{"compound": "Ba2ZrTiO6", "space_group": "Fm-3m", "system": "-1% (001) biaxial strain", "method": "DFT-PBEsol", "computed VBM–CBM gap [eV]": 2.38, "expt.": "unstrained Ba2ZrTiO6 (alloy, Pm-3m): band gap 3.3 eV (diffuse reflectance)"}
{"compound": "La2NiSiO6", "space_group": "P4/mmm", "method": "HSEsol", "remark": "not the ground state", "largest on-site spin moment [Bohr magnetons]": 1.653}
{"compound": "rock-salt hafnium carbide", "space_group": "Fm-3m", "system": "-1% (001) biaxial strain", "method": "DFT-PBE", "lowest ω_opt(Γ) (< 0 if imaginary) [1/cm]": 410.6}
{"compound": "PbTiCSn", "space_group": "P3m1", "method": "DFT (LDA)", "remark": "doubtful: it includes the strain energy of another functional's geometry", "E_f [eV per atom]": 0.41}
{"compound": "GaAl2Sb3", "space_group": "P3m1", "method": "PET-MAD-S 1.6 (machine-learned potential)", "arithmetic mean of the Voigt and Reuss shear moduli [GPa]": 26.53, "VRH Young's modulus [GPa]": 67.75, "elastic modulus C11 [GPa]": 92.00, "elastic modulus C12 [GPa]": 32.69, "elastic modulus C13 [GPa]": 26.90, "elastic modulus C33 [GPa]": 97.94}
{"compound": "Al5N2PAs2", "space_group": "R3m", "system": "-1.6% uniaxial strain along [0001]", "method": "DFT-PBE", "mean atomic volume [Å³ per atom]": 17.3}
{"compound": "Al2SeS", "space_group": "P63mc", "method": "DFT (LDA)", "CBM effective mass [m_e]": 0.47}
{"compound": "chalcopyrite silver aluminum sulfide", "method": "DFT-PBE", "D_calc [g/cc]": 3.820, "mean nearest-neighbour distance [Å]": 2.351, "unit-cell edge length a [Å]": 5.740, "c-axis lattice parameter [Å]": 10.50, "mean distance between the sulfur site and the 4 closest atoms [Å]": 2.425, "expt.": "density 3.94 g/cm³ (chalcopyrite), a = 5.707, c = 10.28 Å (chalcopyrite, 298 K)"}